First-principles data

Measurements on unstrained MnZn3 (Pm-3m) find a volume of 14.38 Å³/atom (diffraction).
Task: estimate the PET-OMat-S (machine-learned potential) result for tetragonal MnZn3 (P4/mmm, tetragonal) (+0.8% isotropic strain within the (001) plane).
Answer: volume 13.0 Å³/atom

Q: What does DFT (PBEsol) give for chalcopyrite ZnSnP2?
A: The volume is 22.3 Å³/atom.

Q: What does PET-OMat-S (machine-learned potential) give for trigonal CrNiSe2 (P-3m1, trigonal) (-0.8% strain applied along the [1-100] axis)?
A: The volume is 16.7 Å³/atom.

Q: What does RPBE give for cubic K2AgSbCl6 (Fm-3m, cubic)?
A: The volume is 32.9 Å³/atom.

Task: estimate the DFT (PBEsol) result for rhombohedral Al4HfZrC5 (R3m, rhombohedral) (-2.4% isotropic strain within the (0001) plane).
Answer: volume 11.4 Å³/atom

Q: What does DFT-LDA give for hexagonal GeSb4Te7 (P-3m1, trigonal)?
A: The volume is 30.4 Å³/atom.

Q: What does PET-OMat-S (machine-learned potential) give for rhombohedral Hf2Ti2CN3 (R3m, rhombohedral) (-1% isotropic strain within the (0001) plane)?
A: The volume is 10.8 Å³/atom.

Q: What does DFT (PBE) give for hexagonal Ni7Sn4 (P-6m2, hexagonal)?
A: The volume is 14.9 Å³/atom.